Ag2CuSn in P4/mmm by r2SCAN -> resistivity times mean free path, ρλ (in the basal plane) 9.043 10⁻¹⁶ Ω m², resistivity times mean free path, ρλ (along c) 9.395 10⁻¹⁶ Ω m²
Sn₄CGe₃ in P3m1 by PBEsol -> lowest optical phonon at the zone centre (negative if imaginary) 22.21 cm⁻¹
PdCu in C2/m by r2SCAN (remark: without LO-TO splitting) -> highest zone-center phonon frequency 242 cm⁻¹
LiMgBN₂ in I4̄m2 by rSCAN -> calculated smallest direct gap 3.883 eV
NiSnP in F4̄3m by SOGGA11 (remark: doubtful: the cell is unstable against strain in DFT) -> elastic constant C11 131.0 GPa, elastic constant C12 85.44 GPa, elastic constant C44 -18.11 GPa
ZnCu6Si in P-6m2 by PET-MAD-S 1.6 (machine-learned potential) -> elastic constant C44 56.42 GPa, Poisson's ratio (Hill average) 0.304, longitudinal speed of sound in a polycrystal 5.114 km/s, transverse speed of sound in a polycrystal 2.713 km/s, elastic Debye temperature 397.3 K
RhSn2 in Fm-3m by WC -> volume 21.2 Å³ per atom [lab value: RhSn2 (I4/mcm): volume = 19.25 Å³/atom (diffraction)]
B20 RuGe in P2₁3, +2% uniaxial strain parallel to [111] by HSE06 (remark: doubtful) -> calculated smallest direct gap 0.639 eV [lab value: unstrained RuGe (B20 cubic, P213): band gap = 0.15 eV (ceramic, electrical resistivity)]
MgCdSe₂ in P4̄m2 by optB88-vdW -> volume 28.3 Å³ per atom
MgTi₂O₄ in Fd3̄m, (110)-plane biaxial strain: +3% by GFN1-xTB (tight binding) -> volume 9.5 Å³ per atom
double perovskite Sr₂AlTaO₆ in Fm3̄m, (110)-plane biaxial strain: +3% by r2SCAN -> density 6.463 g/cm³, mean distance to the nearest neighbour 2.104 Å, shortest distance from O to its first shell of neighbours 1.927 Å, longest distance from O to its first shell of neighbours 2.013 Å, strain normal to the (110) plane -1.686 %
Zr₂Ta₂Au in I4/mmm by PBEsol -> resistivity at 300 K 37.6 μΩ cm
V₈SeS₃ in I4mm by r2SCAN+D3(BJ) -> volume 14.3 Å³ per atom
NbW4Mo in C2/m, at 2 GPa by PBEsol (remark: without LO-TO splitting) -> highest zone-center phonon frequency 274 cm⁻¹
Ba₄SSe₃ in Cmmm, (100)-plane biaxial strain: +1.2% by B1WC -> calculated band gap 2.91 eV
Ti4C2PSe in P-6m2 by LDA (remark: doubtful: it includes the strain energy of another functional's geometry) -> formation energy -1.16 eV per atom
Zr₂AlSb₃ in P4̄m2 by PBEsol (remark: without LO-TO splitting) -> highest zone-center phonon frequency 289 cm⁻¹
CsLaTl₂I₆ in R3, with the lattice vectors of RbLaTl₂I₆ by SCAN -> calculated band gap 3.34 eV
CoPt7 in Fm-3m by r2SCAN -> volume 14.9 Å³ per atom
In₄S₂Te₃Se in P1, (010) plane strained biaxially by +2%, remaining dimensions unchanged by PBEsol -> calculated smallest direct gap 0.872 eV
NbPb₂CGe₂ in I4̄m2 by SevenNet-0 (machine-learned potential) (remark: without LO-TO splitting) -> highest zone-center phonon frequency 450 cm⁻¹
MgCu2SiSTe3 in Cm by PBEsol -> mean electron effective mass 0.15 electron masses
NiCuPb₂ in P3̄m1, with the lattice vectors of NiCuSb₂ by PBEsol+DMFT -> largest lasting moment of a d shell in the paramagnet 0.052 μB, largest instantaneous moment of a d shell 0.954 μB, mass enhancement of the quasiparticles 1.149
Ir3Ru in Pm-3m by HSE06 -> calculated band gap 0.00 eV
Ru₅Ni in P6̄m2 by OFR2 -> volume 13.0 Å³ per atom
galena (PbS), -0.5% uniaxial strain parallel to [110] by r2SCAN+SOC -> energy relative to the unstrained cell 0.146 meV/atom, uniaxial stress, positive in tension -0.328 GPa
BaBiO₂I in I4mm by r2SCAN+D4 (remark: without LO-TO splitting) -> highest zone-center phonon frequency 402 cm⁻¹
Mg3Cu2In in P4/mmm, +1.5% biaxial strain in the (001) plane, other dimensions held by r2SCAN (remark: doubtful: the k-mesh, or the interpolation on it, may be too coarse) -> energy relative to the unstrained cell 3.830 meV/atom, mean in-plane stress, positive in tension 1.922 GPa
YNbSe₄ in C2/c, (010)-plane biaxial strain: -2% by r2SCAN -> lattice constant a 7.997 Å, lattice constant b 14.42 Å, lattice constant c 6.313 Å, density 5.649 g/cm³, mean distance to the nearest neighbour 2.558 Å, shortest distance from Nb to its first shell of neighbours 2.439 Å
ScSb₂ in I4/mcm by vdW-DF-C09 -> density of states within about 0.2 eV of the Fermi level 0.723 states/eV per atom
NaGaS₂ in I4/mcm by HSE06 -> calculated band gap 3.58 eV
Hg₂Zn₃S₃Se₂ in R3m by PET-OMat-S (machine-learned potential) (remark: without LO-TO splitting) -> highest zone-center phonon frequency 316 cm⁻¹